Computed values

Formula  Space group  System  expt.  Method  Remark  Result
Hg2 Se3 Te1 Zn2  No. 115  iron atom occupying a zinc lattice site (Fe_Zn), site fraction 1/8  -  HSE06  -  calculated widest gap in the density of states around E_F 0.588 eV; calculated occupied-unoccupied gap 0.588 eV; net spin magnetization integrated over the cell 4 Bohr magnetons; largest atomic spin magnetic moment 3.616 Bohr magnetons
Bi1 Ga1 O3  No. 14  zinc atom occupying a gallium lattice site (Zn_Ga), site fraction 1/8  -  HSE03  -  calculated widest gap in the density of states around E_F 2.997 eV; calculated occupied-unoccupied gap 1.060 eV; net spin magnetization integrated over the cell 1 Bohr magnetons; largest atomic spin magnetic moment 0.216 Bohr magnetons
wolframite-type NiMoO4  No. 13  fluorine atom occupying an oxygen lattice site (F_O) (next to 1 Mo and 2 Ni), site fraction 1/16  undoped NiMoO4 (P2/c): band gap 1.7 eV (polycrystal, 295 K, optical reflectance edge)  HSE06  not the ground state  calculated widest gap in the density of states around E_F 1.764 eV; calculated occupied-unoccupied gap 1.263 eV; net spin magnetization integrated over the cell 7 Bohr magnetons; largest atomic spin magnetic moment 1.746 Bohr magnetons
Mo3 S2 Se4  -  isolated sheet  -  HISS  -  calculated widest gap in the density of states around E_F 2.095 eV; calculated occupied-unoccupied gap 2.095 eV
titanite-type CaGe2O5  C2/c  Ga substituting for Ge (6-fold site), 1 in 8  -  DD-PBE0  doubtful: the k-mesh, or the interpolation on it, may be too coarse  calculated widest gap in the density of states around E_F 3.710 eV; calculated occupied-unoccupied gap 0.000 eV
Pb7 S4 Se3  No. 1  neutral selenium on the sulfur site (Se_S) (site 3 of 4), periodic cell with 28 atoms  -  HSE06  -  calculated widest gap in the density of states around E_F 0.635 eV; calculated occupied-unoccupied gap 0.635 eV
CaCu2O4  I41/a  Zn substituting for Cu, 1 in 8  -  HSE06  -  calculated widest gap in the density of states around E_F 1.352 eV; calculated occupied-unoccupied gap 1.352 eV; net spin magnetization integrated over the cell 1 Bohr magnetons; largest atomic spin magnetic moment 0.189 Bohr magnetons
BeCdZn2S4  R3m  neutral Zn-on-Be antisite, 32-atom cell  -  r2SCAN  -  calculated widest gap in the density of states around E_F 2.234 eV; calculated occupied-unoccupied gap 2.234 eV
Mg2AgO6I  R3  -  -  r2SCAN  -  calculated widest gap in the density of states around E_F 2.098 eV; calculated occupied-unoccupied gap 1.232 eV
Br1 I2 K1 Sr1  No. 63  sulfur atom occupying a bromine lattice site (S_Br), with 16.7% sulfur  -  r2SCAN+rVV10  -  calculated widest gap in the density of states around E_F 3.226 eV; calculated occupied-unoccupied gap 0.978 eV
delafossite ScCuO2  No. 166  arsenic atom occupying an oxygen lattice site (As_O), with 7.14% arsenic  undoped ScCuO2 (3-layer polytype, R-3m): optical gap 3.88 eV (powder, UV-vis absorption spectra)  HSE06  -  calculated widest gap in the density of states around E_F 1.632 eV; calculated occupied-unoccupied gap 0.775 eV; net spin magnetization integrated over the cell 1 Bohr magnetons; largest atomic spin magnetic moment 0.355 Bohr magnetons
Ba2 Ge1 P2  No. 14  -  -  HSE06  -  calculated widest gap in the density of states around E_F 0.945 eV; calculated occupied-unoccupied gap 0.945 eV
Se2 W1  -  scandium atom occupying a tungsten lattice site (Sc_W) in a sheet, with 8.33% scandium  -  HSE06  -  calculated widest gap in the density of states around E_F 1.023 eV; calculated occupied-unoccupied gap 0.000 eV
Bi2 La1 Li2 Na1  No. 12  calcium atom occupying a sodium lattice site (Ca_Na), site fraction 1/4  -  HISS  -  calculated widest gap in the density of states around E_F 0.405 eV; calculated occupied-unoccupied gap 0.000 eV
As1 P1 Sn1 Zn1  No. 24  germanium atom occupying an arsenic lattice site (Ge_As), site fraction 1/8  -  r2SCAN  -  calculated widest gap in the density of states around E_F 0.512 eV; calculated occupied-unoccupied gap 0.000 eV
calcium titanate-type MgAl2O4  -  cadmium atom occupying an aluminum lattice site (Cd_Al), site fraction 1/20  -  LDA  -  calculated widest gap in the density of states around E_F 4.613 eV; calculated occupied-unoccupied gap 0.188 eV
Ge1 Na1 O5 Sb1  No. 15  gallium atom occupying a germanium lattice site (Ga_Ge), site fraction 1/6  -  PBEsol  -  calculated widest gap in the density of states around E_F 2.131 eV; calculated occupied-unoccupied gap 0.000 eV
Cd2 Hg1 Mg1 Te4  No. 6  chlorine atom occupying a tellurium lattice site (Cl_Te) (next to 1 Cd, 2 Hg and 1 Mg), site fraction 1/16  -  PBEsol+D3(BJ)  -  calculated widest gap in the density of states around E_F 0.551 eV; calculated occupied-unoccupied gap 0.000 eV
As1 Ga6 P4 Sb1  No. 6  tellurium atom occupying an arsenic lattice site (Te_As), site fraction 1/4  -  HSE06  -  calculated widest gap in the density of states around E_F 1.073 eV; calculated occupied-unoccupied gap 0.000 eV
Au1 Cu1 F5  No. 15  -  -  HSE06  -  calculated widest gap in the density of states around E_F 3.890 eV; calculated occupied-unoccupied gap 3.890 eV; largest atomic spin magnetic moment 0.834 Bohr magnetons
Cd4 Mg1 S6 Zn1  No. 6  neutral fluorine interstitial (F_i), periodic cell with 24 atoms  -  HSE06  -  calculated widest gap in the density of states around E_F 2.537 eV; calculated occupied-unoccupied gap 0.000 eV
Au1 O2 Rh1  No. 194  neutral gold on the rhodium site (Au_Rh), periodic cell with 32 atoms  -  HSE06  -  calculated widest gap in the density of states around E_F 0.767 eV; calculated occupied-unoccupied gap 0.767 eV; net spin magnetization integrated over the cell 2 Bohr magnetons; largest atomic spin magnetic moment 0.899 Bohr magnetons
double perovskite Ba2YbNbO6  -  nitrogen atom occupying an oxygen lattice site (N_O), site fraction 1/18  -  HSE06  4f levels left out; 4f moments left out  calculated widest gap in the density of states around E_F 2.408 eV; calculated occupied-unoccupied gap 0.000 eV; net spin magnetization integrated over the cell 1 Bohr magnetons; largest atomic spin magnetic moment 0.636 Bohr magnetons
Br2 Cl4 Cs2 Sn1  No. 139  -  -  HSE06  doubtful  calculated widest gap in the density of states around E_F 3.282 eV